Computed values

## plutonium trifluoride (space group #176)
hybrid DFT (HSE06) results
magnetic moment: 1.2 μB per atom

## vanadium-gallium (space group #194), in the V₃Sn lattice
DFT (PBEsol) results
magnetic moment: 0.3 μB per atom

## Cd2NiO3 (space group P-3m1), spins parallel
DFT (r2SCAN) results
magnetic moment: 0.3 μB per atom

## NaCrHfTe₄ (space group #8)
hybrid DFT (HSE06) results
magnetic moment: 0.4 μB per atom

## W₂FeB₂ (space group #127), +0.5% axial strain in the [001] direction
mBEEF results
magnetic moment: 0.4 μB per atom

## CoNi₇ (space group #225), biaxially strained by -1% in the (001) plane
DFT (PBEsol) results
magnetic moment: 0.7 μB per atom

## NiPd₅Cd₂ (space group #139)
DFT (LDA) results
magnetic moment: 0.1 μB per atom

## Ba₂OsBiO₆ (space group #148)
DFT (PBEsol) results
magnetic moment: 0.3 μB per atom

## MnCo2Zn3 (space group Cmmm), +1% biaxial strain in the (001) plane, other dimensions held
DFT (r2SCAN) results
magnetic moment: 1.0 μB per atom

## manganese diboride (space group #59)
DFT (PBEsol) results
magnetic moment: 0.1 μB per atom
measured: MnB2 (AlB2 type, P6/mmm): saturation moment per atom = 0.0833 μB (bulk magnetic measurements)

## Mn₂FeGa₃ (space group #123)
LDA (VWN) results
magnetic moment: 0.3 μB per atom

## Mn2CoGe (space group F-43m), at 8 GPa
DFT (LDA) results
magnetic moment: 0.7 μB per atom
measured: Mn2CoGe (F-43m) at ambient pressure: saturation moment per atom = 0.7475 μB (polycrystal, 5 K, SQUID)

## TaMoCo₃Cu (space group #160)
DFT (PBEsol) results
magnetic moment: 0.1 μB per atom

## Ba₂FeF₆ (space group #139), ferromagnetic (110) sheets with alternating magnetization
hybrid DFT (HSE06) results
magnetic moment: 0.0 μB per atom

## NdBiO₂Te (space group #11)
DFT (PBEsol) results
magnetic moment: 0.6 μB per atom

## TiNbMo₂O₆ (space group #146), pressurized to 5 GPa
DFT (PBEsol) results
magnetic moment: 0.0 μB per atom